Calculated properties

When WMoTe4 (space group P-6m2) is calculated with rev-vdW-DF2, the elastic constant C33 is 42.53 GPa, the elastic constant C44 is 13.53 GPa and the Poisson's ratio (Hill) is 0.226.
When fluorite-type Sn2Pt (space group Fm-3m) is calculated with DFT-PBE, the wavenumber of the lowest-lying optical phonon at the Brillouin zone centre (negative if imaginary) is 120.2 cm-1.
When WZrO5 (space group Pm) (-1% isotropic strain within the (001) plane) is calculated with rev-vdW-DF2, the mean atomic volume is 13.4 A^3/atom.
When cadmium zirconate (CdZrO3) (space group R3c) (+0.5% isotropic strain within the (10-10) plane) is calculated with HSE06@PBE, the computed direct band gap is 4.129 eV.
We ran DFT-PBEsol on CrMoN2 (space group P3m1) (-1.5% biaxial strain in the (0001) plane) and found that its out-of-plane strain ε⊥ for the (0001) orientation is 0.767 %.
We ran DFT-PBEsol on MnFePt2 (space group P4/mmm) and found that its density of states N(E) averaged over approximately EF ± 0.4 eV is 0.793 states/eV per atom and its maximum spin magnetic moment on a single atom is 3.343 μ_B.
We ran DFT-PBEsol on an isolated sheet of VTaS2Se2 (fixed TaNbS2Se2 cell) and found that its spin polarization around the Fermi energy is 17.09 % and its maximum spin magnetic moment on a single atom is 1.020 μ_B.
When NaBa4Bi3O (space group I4/mcm) is calculated with DFT (LDA), the reciprocal of the direction-averaged inverse hole effective mass is 0.582 mₑ.
When Bi6TeSe5 (space group P3m1) (+2% isotropic strain within the (0001) plane) is calculated with PBE+D3(BJ), the strain energy per atom is 5.346 meV per atom and the mean in-plane normal stress in the tension-positive convention is 1.421 GPa.
When Mn2NiLiSb2 (space group R3m) is calculated with PET-OMat-S (machine-learned potential), the mean atomic volume is 18.1 A^3/atom.
We ran DFT-PBEsol on In2VPO8 (space group Amm2) and found that its mean atomic volume is 12.9 A^3/atom.
We ran DFT (LDA) on ZrHfSr2O6 (space group I4/m) (remark: doubtful) and found that its reciprocal of the direction-averaged inverse hole effective mass is 0.769 mₑ.
In the lab, unstrained SiC (27R, R3m) shows a = 3.079, c = 67.996 Å. In the lab, unstrained SiC (hexagonal, P63mc) shows a density of 3.16 g/cm³. We ran DFT-PBE on 24R-silicon carbide (+1.5% axial strain in the [11-20] direction) and found that its cell parameter along the c axis is 60.63 angstrom, its density is 3.142 g/cm^3, its ⟨dNN⟩ is 1.896 angstrom, its min. C–1NN distance is 1.895 angstrom, its distance from C to its farthest first-shell neighbor is 1.908 angstrom and its ⟨ε⊥⟩ is -0.218 %.
We ran DFT-PBEsol on CSi2O6 (space group C2) and found that its mean atomic volume is 10.4 A^3/atom.
When Nb3HfN4 (space group Pm-3m) is calculated with DFT-PBEsol, the mean atomic volume is 10.7 A^3/atom.
When TiHf4CN4 (space group R3m) is calculated with SevenNet-l3i5 (machine-learned potential), the mean atomic volume is 11.5 A^3/atom.
In experiments on Ni (Fm-3m), the volume is 10.94 Å³/atom (293 K, diffraction). We ran DFT-PBE on Ni (space group Fm-3m) and found that its mean atomic volume is 10.9 A^3/atom.
We ran DFT-PBE on Cr3Co3B (space group Fd-3m) and found that its mean atomic volume is 10.5 A^3/atom.
When antifluorite Mg2Ge (space group Fm-3m) is calculated with PET-OMAD-S (machine-learned potential), the mean atomic volume is 21.4 A^3/atom.
We ran DFT-PBE on FeCr2Mo3B (space group Fd-3m) and found that its a-axis length is 11.25 angstrom.
When Zn2CaP2 (space group P-3m1) (+3% isotropic strain within the (10-10) plane) is calculated with DFT-PBEsol, the computed bandgap is 0.40 eV.
When NiSnPF (space group P4/mmm) (under an applied pressure of 12 GPa) is calculated with TPSS, the total magnetic moment per atom is 0.18 μB per atom.
We ran DFT-PBE on Ti2VSnSe8 (space group P-3m1) (-3.6% biaxial strain in the (0001) plane, other dimensions held) and found that its total magnetic moment per atom is 0.08 μB per atom.
As measured, Mg0.5Zn0.5O (alloy) has a band gap of 4.5 eV (film, metastable solid solution). When ZnMgO2 (space group Cm) (+2% axial strain in the [100] direction) is calculated with HSE06@PBE, the computed bandgap is 3.58 eV.